DFT results

[PET-OMat-S (machine-learned potential)] manganese nickel silver germanide (MnNiAgGe) [F-43m, No. 216] (remark: without LO-TO splitting): highest phonon wavenumber at q = 0 (without LO–TO splitting) = 194 1/cm
[PBE+D3(BJ)] ordered Mg0.25Zn0.75Se [Pmm2, No. 25] (remark: without LO-TO splitting): highest phonon wavenumber at q = 0 (without LO–TO splitting) = 320 1/cm
[PBE] zinc arsenide (Zn3As2) [P42/nmc, No. 137], fixed Zn3P2 cell (remark: without LO-TO splitting): highest phonon wavenumber at q = 0 (without LO–TO splitting) = 260 1/cm; vs experiment: Zn3As2 (P42/nmc): highest zone-centre phonon = 252.1 cm⁻¹ (film, Raman)
[PBEsol] rock-salt CsCl [Fm-3m] (remark: without LO-TO splitting): highest phonon wavenumber at q = 0 (without LO–TO splitting) = 98 1/cm; vs experiment: CsCl (Pm-3m): highest zone-centre phonon = 101 cm⁻¹ (film, far-infrared transmission)
[PET-OMat-S+D3(BJ) (machine-learned potential)] ordered InTe0.5Se0.5 [R3m, No. 160] (remark: without LO-TO splitting): highest phonon wavenumber at q = 0 (without LO–TO splitting) = 208 1/cm
[PET-MAD-S 1.6+D3(BJ) (machine-learned potential)] Te-I, biaxial ε∥ = -2%, (0001) plane (remark: without LO-TO splitting): highest phonon wavenumber at q = 0 (without LO–TO splitting) = 135 1/cm; vs experiment: unstrained Te (P3221): highest zone-centre phonon = 141 cm⁻¹ (Raman at room temperature)
[PBE+D3(BJ)] 1T-TiSe2, biaxial ε∥ = -1.5%, (0001) plane (remark: without LO-TO splitting): highest phonon wavenumber at q = 0 (without LO–TO splitting) = 322 1/cm
[MACE-MPA-0 (machine-learned potential)] indium gallium aluminum antimonide (InGaAlSb3) [P3m1, No. 156] (remark: without LO-TO splitting): highest phonon wavenumber at q = 0 (without LO–TO splitting) = 287 1/cm